KTlO2 [R-3m] was studied in the RPA on formation and cohesion (on PBE's orbitals), where its compound formation energy from RPA total energies equals -1.19 eV per atom and its atomisation energy per atom within the random phase approximation (RPA) equals 3.14 eV per atom.
Within the RPA on formation and cohesion (on PBEsol's orbitals), hexagonal YMgPt2 [P63/mmc] is found to have a compound formation energy from RPA total energies of -1.07 eV per atom.
Within the RPA on formation and cohesion (on PBEsol's orbitals), orthorhombic LiScZrO4 [Pmc21] (remark: from hcp Zr) is found to have a compound formation energy from RPA total energies of -3.37 eV per atom.
WC-type ZrS [P-6m2] was studied in the RPA on formation and cohesion (on PBE's orbitals), where its compound formation energy from RPA total energies equals -1.84 eV per atom and its atomisation energy per atom within the random phase approximation (RPA) equals 6.13 eV per atom.
tetragonal BeAl2S4 [I-42m] was studied in the RPA on formation and cohesion (on PBEsol's orbitals), where its compound formation energy from RPA total energies equals -1.31 eV per atom and its atomisation energy per atom within the random phase approximation (RPA) equals 4.22 eV per atom.
tetragonal RhSbO4 [I41md] was studied in the RPA on formation and cohesion (on PBEsol's orbitals), where its compound formation energy from RPA total energies equals -1.21 eV per atom and its atomisation energy per atom within the random phase approximation (RPA) equals 4.16 eV per atom.
Within the RPA on formation and cohesion (on PBEsol's orbitals), hexagonal RhAl3 [P63/mmc] is found to have a compound formation energy from RPA total energies of -0.65 eV per atom and an atomisation energy per atom within the random phase approximation (RPA) of 4.41 eV per atom.
hexagonal YPdAl was studied in the RPA on formation and cohesion (on PBEsol's orbitals), where its compound formation energy from RPA total energies equals -0.91 eV per atom and its atomisation energy per atom within the random phase approximation (RPA) equals 4.50 eV per atom.
rhombohedral LaYO3 [R-3] was studied in the RPA on formation and cohesion (on PBEsol's orbitals), where its compound formation energy from RPA total energies equals -3.65 eV per atom.
tetragonal KAlO2 [I-42d] was studied in the RPA on formation and cohesion (on PBEsol's orbitals), where its compound formation energy from RPA total energies equals -2.82 eV per atom and its atomisation energy per atom within the random phase approximation (RPA) equals 5.03 eV per atom. Experiment gives KAlO2 (Pbca) a formation enthalpy of -1141 kJ/mol (298 K).
trigonal SbTeCl [P3m1] was studied in the RPA on formation and cohesion (on PBE's orbitals), where its compound formation energy from RPA total energies equals -0.46 eV per atom and its atomisation energy per atom within the random phase approximation (RPA) equals 2.45 eV per atom.
Within the RPA on formation and cohesion (on PBEsol's orbitals), tetragonal Sc2ZrAg [P4/mmm] (remark: from hcp Zr) is found to have a compound formation energy from RPA total energies of -0.14 eV per atom.
tetragonal LiVN2 [P4/nmm] was studied in the RPA on formation and cohesion (on PBEsol's orbitals), where its compound formation energy from RPA total energies equals -0.77 eV per atom and its atomisation energy per atom within the random phase approximation (RPA) equals 4.81 eV per atom.
orthorhombic Pd2In [Pnma] was studied in the RPA on formation and cohesion (on PBEsol's orbitals) (remark: from fcc In), where its compound formation energy from RPA total energies equals -0.59 eV per atom. When Pd2In (Pnma) is measured, the formation enthalpy is -181.2 kJ/mol (powder, 320 K, liquid-tin solution calorimetry).
Within the RPA on formation and cohesion (on PBEsol's orbitals), pyrite-type NiAs2 [Pa-3] (remark: from grey As) is found to have a compound formation energy from RPA total energies of -0.26 eV per atom.
Within the RPA on formation and cohesion (on PBEsol's orbitals), Cs2AgBiCl6 [P-3m1] is found to have a compound formation energy from RPA total energies of -1.49 eV per atom and an atomisation energy per atom within the random phase approximation (RPA) of 2.78 eV per atom.